When Sc3GaO6 (scandium gallium oxide) in R3, no. 146 (+3.6% uniaxial strain along [1-100]) is calculated with DFT (LDA), the cell volume per atom is 10.9 A^3/atom.

We ran DFT (LDA) on Mg2CdZnO4 (magnesium cadmium zinc oxide) in P4/mmm, no. 123 and found that its cell volume per atom is 10.5 A^3/atom.

When La3TiBi2O9 in Cmmm is calculated with WC, the cell volume per atom is 15.3 A^3/atom.

When intermetallic TiW3 in P2/m, no. 10 (-0.75% uniaxial strain along [001]) is calculated with DFT (PBE), the cell volume per atom is 15.9 A^3/atom.

We ran rev-vdW-DF2 on rhenium ditelluride in Pa-3, no. 205 and found that its cell volume per atom is 23.3 A^3/atom.

When Na3Cl2Br in P-6m2 (-1.5% biaxial strain in the (0001) plane) is calculated with DFT (r2SCAN), the cell volume per atom is 23.0 A^3/atom.

We ran DFT (PBEsol) on CdHgZn2S4 (cadmium mercury zinc sulfide) in P3m1, no. 156 and found that its cell volume per atom is 22.0 A^3/atom.

When β-lithium sulfate (-2% uniaxial strain along [010]) is calculated with RPBE, the cell volume per atom is 13.0 A^3/atom. Experiment gives unstrained Li2SO4 (P21/c) a volume of 11.70 Å³/atom (diffraction).

When NbPtS2Se2 in P3m1 is calculated with PBE+D3(BJ), the cell volume per atom is 20.2 A^3/atom.

We ran PET-OMat-S (machine-learned potential) on MoCoNiSi6 (molybdenum cobalt nickel silicide) in Imm2, no. 44 and found that its cell volume per atom is 14.0 A^3/atom.

When ZrTi2PtSi4 (zirconium titanium platinum silicide) in Pm, no. 6 (-1% biaxial strain in the (001) plane) is calculated with DFT (PBEsol), the cell volume per atom is 15.4 A^3/atom.

When matlockite-type CaFI in P4/nmm is calculated with PET-MAD-S 1.6 (machine-learned potential), the cell volume per atom is 24.2 A^3/atom.

When GaAlPSb in R3m, no. 160 is calculated with DFT (PBEsol), the cell volume per atom is 24.5 A^3/atom.

When barium iron molybdate in P4/mmm, no. 123 (P4/mmm order with 33% unlike pairs) is calculated with DFT (PBEsol), the cell volume per atom is 13.0 A^3/atom. Experiment gives Ba2FeMoO6 (Fm-3m) a volume of 13.13 Å³/atom (diffraction).

We ran PET-OMat-S (machine-learned potential) on ordered Sn0.25Ge0.75 in P3m1, no. 156 and found that its cell volume per atom is 27.0 A^3/atom.

We ran rev-vdW-DF2 on cubic diamond (carbon) and found that its cell volume per atom is 5.7 A^3/atom. Measurements on it find a volume of 5.67 Å³/atom (303 K, diffraction).